| Formula | Symmetry | Case | experimental value | Theory | Remark | Average volume per atom [A^3/atom] |
|---|---|---|---|---|---|---|
| In3GaSe3S | R3m | at 3 GPa | - | rVV10 | - | 26.4 |
| hexagonal ZnTe | P6_3mc, hexagonal | (10-10)-plane biaxial strain: -1.2% | unstrained ZnTe (P63mc): volume = 27.59 Å³/atom (diffraction) | Stillinger-Weber (force field) | - | 28.0 |
| hexagonal sodium cadmium phosphide (NaCdP) | P6_3/mmc, hexagonal | - | - | PBEsol | - | 22.3 |
| tetragonal AgAuCdSiS4 | I-4, tetragonal | - | - | r2SCAN+SOC | - | 22.0 |
| rhombohedral lead zinc sulfide (PbZnS2) | R-3m, rhombohedral | - | - | HSE06 | - | 21.1 |
| trigonal strontium copper telluride (SrCu2Te2) | P-3m1, trigonal | - | - | LDA | - | 23.6 |
| monoclinic hafnium zirconium sulfide (HfZrS4) | P2/m, monoclinic | (001)-plane biaxial strain: -2.4% | - | r2SCAN+D3(BJ) | - | 21.5 |
| W2Ru6Al3Ga | I4mm | - | - | r2SCAN | - | 13.8 |
| Ag5Sn | P-62m | +1% biaxial strain in the (0001) plane | - | r2SCAN+D3(BJ) | - | 18.0 |
| YZn3Sb3 | P63/mmc | - | - | r2SCAN | - | 26.2 |
| rhombohedral calcium cadmium zinc telluride (CaCd2ZnTe4) | R3m, rhombohedral | - | - | PET-MAD-S 1.6 (machine-learned potential) | - | 35.5 |
| orthorhombic lanthanum bismuth aluminum oxide (LaBiAl2O6) | Imm2, orthorhombic | - | - | SevenNet-0 (machine-learned potential) | - | 11.3 |
| TiMoVCrC2 | P4mm | - | - | vdW-DF3-opt1 | - | 11.0 |
| orthorhombic GeTiO4 | Pmc2_1, orthorhombic | - | - | r2SCAN | doubtful: two programs disagree under PBEsol | 12.8 |
| orthorhombic Sr3SSe2 | Immm, orthorhombic | - | - | HSE06 | - | 29.7 |
| orthorhombic indium niobium oxide (InNbO4) | Cmmm, orthorhombic | - | InNbO4 (P2/c): volume = 11.96 Å³/atom (diffraction) | SCAN+rVV10 | - | 12.3 |
| NaBaLaBr6 | P3 | - | - | r2SCAN | - | 30.9 |
| orthorhombic potassium sodium hydride (KNa2H3) | Immm, orthorhombic | - | - | r2SCAN | - | 17.2 |
| SrPtSi3 | I4mm | at 5 GPa | - | r2SCAN | - | 17.7 |
| orthorhombic In2Al2NSb3 | Pmm2, orthorhombic | - | - | LDA | - | 24.8 |
| tetragonal copper mercury oxide (Cu4HgO5) | I4/m, tetragonal | - | - | PBEsol | - | 10.3 |
| NiB4 | R-3m | +1% biaxial strain in the (0001) plane | - | HSE06 | - | 7.3 |
| orthorhombic AlBNSb | Pmm2, orthorhombic | - | - | PBEsol | - | 14.4 |
| monoclinic magnesium zinc cadmium oxide (Mg2Zn2CdO5) | Cm, monoclinic | - | - | HSE06 | - | 12.6 |
| Nb3Pt4 | I4/mmm | - | - | r2SCAN-L | - | 16.8 |
| tetragonal TlInTe2 | I4/mcm | at 1.5 GPa | TlInTe2 (I4/mcm) at ambient pressure: volume = 32.38 Å³/atom (diffraction) | HSE06 | - | 31.9 |
| Pt5Au | P4/mmm | at 10 GPa | - | TM | - | 14.9 |
| Hf2TaSe3Te3 | P3m1 | - | - | rVV10 | - | 27.3 |
| monoclinic Pt2GeO6 | C2/m, monoclinic | - | - | rVV10 | - | 12.0 |
| hexagonal intermetallic SrPtCu4 | P-6m2, hexagonal | - | - | TM | - | 15.9 |
| A15 Nb3In | - | at a pressure of 3 GPa | Nb3In (Pm-3n) at ambient pressure: volume = 18.64 Å³/atom (diffraction) | r2SCAN | - | 18.4 |
| tetragonal InAl2P2As | I-4m2, tetragonal | (110)-plane biaxial strain: -4.5% | - | WC | - | 21.7 |